First-principles data

| formula | symmetry | case | functional | remark | result | measured |
|---|---|---|---|---|---|---|
| Li3ClI2 | Imm2 | - | r²SCAN+D3(BJ) | doubtful: it includes the strain energy of another functional's geometry | formation energy -1.73 eV/atom | - |
| TlSbTeO₆ | P312, #149 | -1% (0001) biaxial strain | HSEsol | - | calculated band gap 3.11 eV | - |
| MgAgAs-type NiLuSb | - | - | HSE06 hybrid DFT | - | calculated band gap 0.36 eV | - |
| Ca₂BeO₃ | Imm2, #44 | - | r²SCAN+D3(BJ)-ATM | - | calculated smallest direct gap 3.132 eV | - |
| LaOBr | P4/nmm, #129 | under 1.5 GPa | optB88-vdW | - | volume 21.2 Å³/atom | LaOBr (P4/nmm) at ambient pressure: volume = 21.07 Å³/atom (diffraction) |
| Pd₃Co | P4/mmm, #123 | -1% (001) biaxial strain | PBEsol+SOC | - | magnetic moment 0.69 μB/atom | unstrained Pd3Co (phase not stated): saturation moment per atom = 0.85 μB (extrapolated to 0 K and infinite field, magnetic induction) |
| Zn5S3Te2 | C2 | -1.5% uniaxial strain along [010] | DFT (PBEsol) | - | energy relative to the unstrained cell 0.789 meV/atom; uniaxial stress, positive in tension -0.741 GPa | - |
| ScZnNiIn | F-43m | - | DFT (PBEsol) | - | formation energy -0.39 eV/atom | - |